Computed values

Formula; Space group; System; experimental value; Method; Result
P4Si3; No. 121; spin-paired calculation; -; r²SCAN; K_0 71 GPa
Co2O4V; No. 141; -; -; r2SCAN+rVV10; V/N 10.1 Å3/atom
Ni2GaOF5; I41md; element: Ni; -; r2SCAN+U+V; "average U value from linear response theory with r²SCAN 6.52 eV; average metal–ligand intersite Hubbard V from linear response (r2SCAN) 0.97 eV"
Ba2IrO6Sr; No. 12; -; Ba2IrO6Sr (R-3m): volume = 15.63 Å³/atom (298 K, diffraction); GGA-PBE; V/N 16.0 Å3/atom